Calculated properties

We ran r2SCAN on Ba<sub>3</sub>Dy<sub>4</sub>O<sub>9</sub> in No. 155 and found that its energy of formation is -3.48 eV per atom.

We ran r2SCAN on ThGe<sub>2</sub> in No. 63 and found that its energy of formation is -0.65 eV per atom.

We ran r2SCAN+rVV10 on Ca<sub>2</sub>BiI in No. 194 and found that its net moment is 0.00 μB per atom.

We ran r2SCAN on BaLa<sub>3</sub>Ga<sub>5</sub>Al in No. 38 and found that its energy of formation is -0.65 eV per atom.

When B2 ScRu in Pm-3m is calculated with r2SCAN, the energy of formation is -0.56 eV per atom. In experiments on ScRu (Pm-3m), the formation enthalpy is -89 kJ/mol (give or take 0.023, by direct synthesis calorimetry).

We ran PBE on the Cl–Si(O)(O)–Si–H dimer configuration at strain ε = +0.5% and found that its strain and crowding energy is 0.86 eV per dimer and its ionisation energy is 5.27 eV.

We ran PBEsol on Si: the Si(001) surface with 1 B, 2 Cl and 2 H added, structure 5aa775 and found that its energy from the start is -0.06 eV.

When Ca<sub>2</sub>Mg<sub>3</sub>ZnN<sub>4</sub> in No. 164 is calculated with r2SCAN, the calculated band gap is 2.26 eV.